First-principles data

pyroxene-type BiGaO3 was studied in HSE06 hybrid DFT, where its calculated E_g^dir equals 3.18 eV, its calculated E_gap with SO coupling equals 2.96 eV, its D_calc equals 7.74 g cm⁻³ and its ΔE vs. competing phases equals 15 meV per atom.
tetragonal LiAlSiTe4 (I-4) was studied in HSEsol, where its calculated E_g^dir equals 2.69 eV, its D_calc equals 4.38 g cm⁻³ and its ΔE vs. competing phases equals 15 meV per atom.
Within rev-vdW-DF2, trigonal ZrNF (P3m1) is found to have a calculated E_g^dir of 3.73 eV.
Within r2SCAN meta-GGA, trigonal ordered Ba0.25Ca0.75Se (P-3m1) is found to have a calculated E_g^dir of 2.49 eV.
Within HSE06 hybrid DFT, trigonal Y2CI2 (P-3m1) is found to have a calculated E_g^dir of 1.61 eV.
Within HSE06 hybrid DFT, orthorhombic K2AgAs (Cmcm) is found to have a calculated E_g^dir of 1.98 eV.
Within HSE06 hybrid DFT, trigonal Cs2ZrF6 (P-3m1) is found to have a calculated E_g^dir of 9.27 eV, a D_calc of 4.23 g cm⁻³ and a ΔE vs. competing phases of -51 meV per atom.
Within HSE06 hybrid DFT, tetragonal Cs5Cd2F9 (I4/mmm) is found to have a calculated E_g^dir of 6.55 eV.
tetragonal Cs3Sr2Br2Cl5 (I4/mmm) was studied in r²SCAN0, where its calculated E_g^dir equals 6.86 eV, its D_calc equals 3.23 g cm⁻³ and its ΔE vs. competing phases equals 9 meV per atom.
Within HSEsol, CaHgO2 (R-3m) is found to have a calculated E_g^dir of 4.15 eV, a D_calc of 6.73 g cm⁻³ and a ΔE vs. competing phases of -113 meV per atom.
Within HSE06 hybrid DFT, K2C2O5 (C2) is found to have a calculated E_g^dir of 6.87 eV.
Within HSE06 hybrid DFT, AuGaO2 (P63/mmc) is found to have a calculated E_g^dir of 2.68 eV, a D_calc of 10.30 g cm⁻³ and a ΔE vs. competing phases of 31 meV per atom.
Within HSE06 hybrid DFT, monoclinic AgVWO6 (Cm) is found to have a calculated E_g^dir of 2.74 eV.
Within r²SCAN+rVV10, rhombohedral MgCr3O6 (R3) is found to have a calculated E_g^dir of 0.10 eV.
Within HSE06 hybrid DFT, NaYbTeBr (P4/mmm) is found to have a calculated E_g^dir of 1.92 eV.
Within HSE06 hybrid DFT, cubic Fr2TeAt6 (Fm-3m) is found to have a calculated E_g^dir of 1.50 eV.
In the lab, Cs2NaInCl6 (Fm-3m) shows an optical gap of 4.9 eV (powder, UV-vis absorption). Within HSEsol, double perovskite Cs2NaInCl6 is found to have a calculated E_g^dir of 4.58 eV, a D_calc of 3.55 g cm⁻³ and a ΔE vs. competing phases of -21 meV per atom.
Within HSE06 hybrid DFT, tetragonal K2GeI6 (P4/mnc) is found to have a calculated E_g^dir of 0.93 eV.
Within HSE06 hybrid DFT, monoclinic Na2MgGeS4 (Pc) is found to have a calculated E_g^dir of 4.08 eV.
monoclinic BaErFe4O7 (C2) was studied in r²SCAN+U (remark: 4f levels left out), where its calculated E_g^dir equals 1.28 eV.
Experimentally, CuScS2 (P3m1) has a smallest direct gap of 2.3 eV (optical absorption). Within r²SCANh, CuScS2 (I-42d) is found to have a calculated E_g^dir of 2.23 eV, a D_calc of 3.42 g cm⁻³ and a ΔE vs. competing phases of 158 meV per atom.
In experiments on TiO2 (anatase, I41/amd), the smallest direct gap is 3.5 eV. hexagonal TiO2 (P63/mmc) was studied in GGA-PBE, where its calculated E_g^dir equals 3.30 eV.
Within HSE06 hybrid DFT, SrHgSiS4 (Ama2) is found to have a calculated E_g^dir of 3.34 eV.
Measurements on HgSO4 (Pmn21) find a density of 6.47 g/cm³. Within r²SCANh, orthorhombic HgSO4 (Cmcm) is found to have a calculated E_g^dir of 3.14 eV, a D_calc of 5.98 g cm⁻³ and a ΔE vs. competing phases of 19 meV per atom.